Calculated properties

We ran HSE06 on LiCr3O13P3 [P2_1/m, monoclinic] and found that its calculated direct band gap is 1.62 eV, its mass per unit volume is 3.33 g/cc and its energy above the lowest-energy combination of other phases is 44 meV/atom.
When Ti3FeLi2O8 [R3m, rhombohedral] is calculated with r²SCAN, the mass per unit volume is 3.89 g/cc, the energy above the lowest-energy combination of other phases is 42 meV/atom, the cohesive energy is 6.00 eV per atom and the total DOS at the Fermi energy is 0.09 per eV per atom.
We ran HSE06 on Mg2AgF5 [Cmcm, orthorhombic] and found that its calculated bandgap energy is 4.33 eV.
We ran r²SCAN on the Th3Cr2N6(107) surface [I4/mmm, tetragonal] and found that its surface energy σ is 1.61 J m⁻².
We ran r2SCAN+rVV10 on SnI2Br2 [C2/c, monoclinic] and found that its shear modulus is 5 GPa and its E-modulus is 12 GPa.
When the BeNaAsO4(101) surface [I-4, tetragonal] is calculated with r²SCAN, the surface energy σ is 0.70 J m⁻².
When Ni3La4Ge [Amm2, orthorhombic] is calculated with r²SCAN, the net magnetic moment μ is 0.00 μB/atom.
When KSbS2 [C2/c] is calculated with r²SCAN, the atomic volume is 29.9 Å³ per atom.
When Sc3TiN4 [Cmmm] is calculated with r²SCAN, the mass per unit volume is 4.59 g/cc, the energy above the lowest-energy combination of other phases is 3 meV/atom, the cohesive energy is 6.61 eV per atom and the total DOS at the Fermi energy is 0.18 per eV per atom.
When monoclinic GeAs is calculated with rev-vdW-DF2, the mass per unit volume is 5.17 g/cc and the energy above the lowest-energy combination of other phases is -9 meV/atom. In the lab, it shows a density of 5.37 g/cm³ (SiAs type, directly measured density).
We ran HSE06 with spin-orbit coupling on AlInCu2SeS3 [P1, triclinic] and found that its HSE06 direct–fundamental gap difference including SOC is 0.00 eV and its decrease in the HSE06 bandgap on including SOC is 0.01 eV.
We ran r²SCAN on Sn4S5 [I4/m, tetragonal] and found that its formation energy from the elements is -0.38 eV per atom.
We ran r²SCAN on Co5TiSc4 [P4/mmm, tetragonal] and found that its atomic volume is 15.0 Å³ per atom.
When Cd3O2S [Cc, monoclinic] is calculated with HSE06, the net magnetic moment μ is 0.00 μB/atom.
When SnAl2Cl8 [C2/c, monoclinic] is calculated with r2SCAN+rVV10, the net magnetic moment μ is 0.00 μB/atom.
We ran r²SCAN on the stannite SnZnAg2S4(001) surface (remark: may be polar) and found that its surface energy σ is 1.14 J m⁻².
When rock-salt CeSb is calculated with r²SCAN, the energy of the zinc blende (B3) polymorph relative to this phase is 598 meV/atom.
We ran r2SCAN+rVV10 on SrScPt [P4/nmm] and found that its net magnetic moment μ is 0.00 μB/atom.
When LiAgF4 [C2/c] is calculated with r²SCAN, the mass per unit volume is 4.41 g/cc, the energy above the lowest-energy combination of other phases is -47 meV/atom and the cohesive energy is 3.22 eV per atom.
We ran HSE06+D3 on ordered Hg0.2Cd0.8Te [R3m, rhombohedral] and found that its calculated bandgap energy is 1.13 eV. In the lab, Hg0.2Cd0.8Te (alloy, F-43m) shows a band gap of 1.05 eV (300 K, optical transmission).
When ScIr2O6 [P42/mnm] is calculated with r²SCAN, the B_0 is 245 GPa.
When fresnoite-type V3Cs2O8 is calculated with r2SCAN+U, the calculated bandgap energy is 1.77 eV.
We ran r²SCAN on Co3Fe3Si2 [R3m, rhombohedral] and found that its net magnetic moment μ is 1.38 μB/atom. Experimentally, Fe1.5Co1.5Si (alloy, Fm-3m) has a saturation moment per atom of 1.405 μB (1.8 K, SQUID magnetometry).
When Li2KBO3 [Pnma, orthorhombic] is calculated with r²SCAN, the shear modulus is 23 GPa and the E-modulus is 59 GPa.
We ran r²SCAN on the (11-20) surface of ZrFe6Sn6 [P6/mmm] and found that its surface energy σ is 1.16 J m⁻².
When TlLiRb2F6 [Fm-3m, cubic] is calculated with r²SCAN, the shear modulus is 21 GPa and the E-modulus is 55 GPa.
We ran G0W0@r2SCAN (with r2SCAN's spin-orbit coupling added) on LaWN3 [R3c] and found that its calculated E_g^dir (G0W0+SOC) is 1.97 eV and its smallest vertical gap minus band gap by single-shot GW including spin-orbit effects is 0.20 eV.
We ran AFQMC on cohesion (with the RPA's size correction) on MgSr2TeO6 [C2/m, monoclinic] and found that its AFQMC cohesive energy is 4.966 eV per atom and its correlation share of E_coh is 42 %.
When Li2Cu5Si4O14 [P-1] is calculated with PBEsol+DMFT at 600 K, the magnetic-ion character at the poorer band edge in DMFT, set to 0 if gapless or if a wide band determines the gap is 49 %.
When double perovskite Sc2MnNiO6 is calculated with HSE06 fit to orders, Monte Carlo, the Curie temperature from HSE06 energy mapping is 13 K.
When PbBa3Cl8 [I4/mmm, tetragonal] is calculated with derived from G0W0@HSE06, the band gap increase from HSE06 to G0W0 is 1.64 eV.
When KCuZrSe3 [Cmcm] is calculated with HSE06, the calculated direct band gap is 1.04 eV, the mass per unit volume is 4.85 g/cc and the energy above the lowest-energy combination of other phases is -47 meV/atom. When it is measured, the band gap is 0.9 eV (powder, diffuse reflectance).